perovskite KTO, +0.75% biaxial strain in the (001) plane by HSE06@PBE => calculated direct band gap 4.527 eV; vs measured: unstrained KTaO3 (Pm-3m): smallest direct gap 4.15 eV (295 K, spectroscopic ellipsometry)
Au1 Ni2 Si1 (space group Fm3̄m) by SevenNet-0 (machine-learned potential) => mean atomic volume 12.8 Å³ per atom